Fe2TeO6 (P42/mnm), spins alternating (100) planes by r²SCAN+rVV10 -> theoretical lowest direct bandgap 1.103 eV
rhombohedral SrZrO3 (R3m, no. 160) by GW (G0W0 from PBE) -> theoretical lowest direct bandgap 5.440 eV
rock-salt BaSe, +3.6% strain along [111], no Poisson relaxation by GW (G0W0 from PBE) -> theoretical lowest direct bandgap 3.363 eV; vs experiment: unstrained BaSe (NaCl type, Fm-3m): smallest direct gap = 3.66 eV (single crystal, 2 K, direct gap at X point)
wurtzite GaN, (11-20)-plane biaxial strain: +1.5% by PBE+D3(BJ) -> theoretical lowest direct bandgap 1.593 eV; vs experiment: unstrained GaN (P63mc): band gap = 3.39 eV (300 K)
Si3N2O3 (Cmc21) by HSE06@PBE -> theoretical lowest direct bandgap 4.854 eV
CsKCl2 (R-3m), +1% biaxial strain in the (0001) plane, other dimensions held by PBE0@PBE -> theoretical lowest direct bandgap 7.047 eV
monoclinic InGaO3 (C2/m, no. 12), (001)-plane biaxial strain: -3% by DFT-PBEsol -> theoretical lowest direct bandgap 1.937 eV; vs experiment: unstrained InGaO3 (β-Ga2O3 type, C2/m): band gap = 3.3 eV (approximate)
SnS2 (I-42d) by DFT (LDA) -> theoretical lowest direct bandgap 1.636 eV; vs experiment: SnS2 (P-3m1): smallest direct gap = 2.88 eV (optical measurement)